Task: estimate the GFN1-xTB (tight binding) result for pseudobrookite-type magnesium dititanate.
Answer: atomic volume 10 Å3/atom
Measurements on it find a volume of 11.37 Å³/atom (diffraction).